LiLuMg18Se16S4 in P3m1, gap: G0W0, wavelength: 589, thickness: 500 | r2SCAN with independent particles and G0W0's gap, at long wavelengths | long-wavelength refractive index (IPA): 2.27 | long-wavelength birefringence in the independent-particle approximation: 0.002
LiZnGeTaN4 in I-4, gap: HSE06, wavelength: 589, thickness: 500 | r2SCAN with independent particles and HSE06's gap, at long wavelengths | long-wavelength refractive index (IPA): 2.33 | long-wavelength birefringence in the independent-particle approximation: 0.118
LiBO2 in Pbcm, gap: HSE06, wavelength: 589, thickness: 500 | r2SCAN with independent particles and HSE06's gap, at long wavelengths | long-wavelength refractive index (IPA): 1.58 | long-wavelength birefringence in the independent-particle approximation: 0.096
Lu2CdS4 thiospinel, gap: HSE06, wavelength: 400, thickness: 500 | r2SCAN+rVV10 with independent particles and HSE06's gap, at long wavelengths | long-wavelength refractive index (IPA): 2.37 | long-wavelength birefringence in the independent-particle approximation: 0.000
Ti2O3 in Immm, gap: own, wavelength: 380, thickness: 30 | r2SCAN+U with independent particles and r2SCAN+U's gap, at long wavelengths | long-wavelength refractive index (IPA): 2.31 | long-wavelength birefringence in the independent-particle approximation: 0.063
TiVO3 in R-3, gap: HSE06, wavelength: 589, thickness: 500 | r2SCAN+U with independent particles and HSE06's gap, at long wavelengths | long-wavelength refractive index (IPA): 2.79 | long-wavelength birefringence in the independent-particle approximation: 0.112
Ti2PoO6 in Pbcn, gap: HSE06, wavelength: 589, thickness: 500 | r2SCAN with independent particles and HSE06's gap, at long wavelengths | long-wavelength refractive index (IPA): 2.49 | long-wavelength birefringence in the independent-particle approximation: 0.125
potassium trichlorocadmate in Pnma, gap: HSE06, wavelength: 589, thickness: 500 | r2SCAN+rVV10 with independent particles and HSE06's gap, at long wavelengths | long-wavelength refractive index (IPA): 1.76 | long-wavelength birefringence in the independent-particle approximation: 0.018; vs measured: refractive index = 1.708 (powder, at 589 nm, middle principal value, grain immersion in white light)
VWO4 in P-1, gap: HSE06, wavelength: 589, thickness: 500 | r2SCAN+U with independent particles and HSE06's gap, at long wavelengths | long-wavelength refractive index (IPA): 2.60 | long-wavelength birefringence in the independent-particle approximation: 0.226
Cr2MoO6 in P4_2/mnm, gap: G0W0, wavelength: 589, thickness: 500 | r2SCAN+U with independent particles and G0W0's gap, at long wavelengths | long-wavelength refractive index (IPA): 2.87 | long-wavelength birefringence in the independent-particle approximation: 0.130
LiPdCrO4 in P4122, gap: HSE06, wavelength: 589, thickness: 200 | r2SCAN+U with independent particles and HSE06's gap, at long wavelengths | long-wavelength refractive index (IPA): 2.40 | long-wavelength birefringence in the independent-particle approximation: 0.031
LiMg2Be8AlN8 in C2/m, gap: HSE06, wavelength: 589, thickness: 500 | r2SCAN with independent particles and HSE06's gap, at long wavelengths | long-wavelength refractive index (IPA): 2.05 | long-wavelength birefringence in the independent-particle approximation: 0.081